Computed values

ordered In0.375Ga0.375Al0.25P (No. 25), neutral Al on the In site (site 2 of 2), 64-atom cell, μi = μi(pure element) by HSE06 (remark: doubtful: it includes the strain energy of another functional's geometry) -> formation energy -0.92 eV
Ta3Sn (No. 123), neutral Sn on the Ta site (site 2 of 2), 32-atom supercell by HSE06 -> density of states within about 0.4 eV of the Fermi level 0.480 states/eV per atom
CoNi (No. 187) by r2SCAN -> density of states within about 0.4 eV of the Fermi level 0.959 states/eV per atom, spin polarisation near the Fermi level -73.58 %, largest spin moment on one atom 1.907 μB [observed: CoNi (alloy, Fm-3m): ordered moment = 1.8 μB (for Co, neutron diffuse scattering)]
ordered AlTa0.5Nb0.5O4 (No. 8) by GW (G0W0@PBEsol) -> computed band gap 5.83 eV
Nb4V2Mo3 (No. 164), (10-10) surface, 15.5 Å thick layer by r²SCAN+D3(BJ)-ATM+SOC (remark: doubtful: it includes the strain energy of another functional's geometry) -> surface energy 3.12 J/m²
PdCo2Ta4Se12, neutral Se vacancy (site 6 of 6) in a sheet, 38-atom supercell by PBEsol -> electron affinity 5.15 eV
Ti3Ta2C4 (No. 12), Mo substituting for Ta, site fraction 1/6 by LDA (remark: doubtful: it includes the strain energy of another functional's geometry) -> substitution energy 0.68 eV
LuAu4 (I4/m), (101) surface, 10.5 Å film by HSE06 -> computed band gap 0.00 eV
Rh6Mg4InGa (I4/mmm) by HSE06 -> volume 14.7 Å³ per atom
Rh6BSn4 (No. 194), neutral Rh vacancy, 44-atom supercell by r2SCAN -> largest shift of a host atom 0.134 Å
Ti2FePdSb2 (No. 122) by r2SCAN -> formation energy -0.59 eV per atom
Mo3VS2Se6 (No. 6) by r²SCAN+D3(BJ) -> mean distance from S to its 3 nearest neighbours 2.415 Å
ordered Hf0.5Zr0.5As0.5P0.5 (No. 187), Cl substituting for P, site fraction 1/8 by PBEsol -> density of states within about 0.4 eV of the Fermi level 0.302 states/eV per atom
CaPtSn (No. 189), (10-10) surface, 6.4 Å thick layer by AM05 -> density of states within about 0.2 eV of the Fermi level 0.429 states/eV per atom
Sc2Cu2Sn (No. 127) by PET-MAD-S 1.6 (machine-learned potential) -> volume 17.9 Å³ per atom
SiO2 (No. 72), Se substituting for O (site 1 of 2), with 8.33% selenium by HISS -> computed widest gap near the Fermi level 6.029 eV, computed gap between filled and empty levels 6.029 eV [observed: undoped SiO2 (phase not stated): band gap = 9.0 eV (300 K)]